{"compound": "Al₈Ti₄Sc", "space_group": "C2/m, no. 12", "method": "r²SCAN", "formation energy [eV/atom]": -0.34}
{"compound": "RhRuLi₃", "space_group": "R3m, no. 160", "method": "r²SCAN", "formation energy [eV/atom]": 0.01}
{"compound": "La₈I₇", "space_group": "P6̄m2, no. 187", "method": "r2SCAN+rVV10", "formation energy [eV/atom]": -1.12}
{"compound": "VSrNaO₄", "space_group": "P3, no. 143", "method": "r2SCAN+U", "formation energy [eV/atom]": -2.74}
{"compound": "PoSeS", "space_group": "P3m1, no. 156", "method": "r2SCAN+rVV10", "formation energy [eV/atom]": -0.10}
{"compound": "Rh₂Ge", "space_group": "Pnma, no. 62", "method": "r²SCAN", "formation energy [eV/atom]": -0.47}
{"compound": "ThMnZnGe2", "space_group": "P42/mmc", "method": "r²SCAN", "formation energy [eV/atom]": -0.50}
{"compound": "Ni₇Ta₇B₂P₅", "space_group": "Amm2, no. 38", "method": "r²SCAN", "formation energy [eV/atom]": -0.74}
{"compound": "In₂HgCsSb₃", "space_group": "P4₂/mmc, no. 131", "method": "r2SCAN+rVV10", "formation energy [eV/atom]": -0.27}
{"compound": "SrCaAg2P2", "space_group": "P-3m1", "method": "HSE", "formation energy [eV/atom]": -0.82}
{"compound": "RhCrTe₂", "space_group": "P3̄m1, no. 164", "method": "r²SCAN", "formation energy [eV/atom]": -0.32}
{"compound": "FeS₂O₆F₂", "space_group": "P1̄, no. 2", "method": "r2SCAN+U", "formation energy [eV/atom]": -1.72}
{"compound": "Na4CoO4", "space_group": "P-421c", "method": "GGA-PBE", "formation energy [eV/atom]": -1.27}
{"compound": "Ti₃Tl₃I₁₄", "space_group": "P1̄, no. 2", "method": "r2SCAN+rVV10", "formation energy [eV/atom]": -0.79}
{"compound": "Li7Rh5Cu2B4", "space_group": "Cmmm", "method": "r²SCAN", "formation energy [eV/atom]": -0.34}
{"compound": "VF3", "space_group": "I4/mcm", "method": "r2SCAN+U", "formation energy [eV/atom]": -3.18, "experiment": "VF3 (R-3c): formation enthalpy = -1263 kJ/mol (quoted experimental enthalpy)"}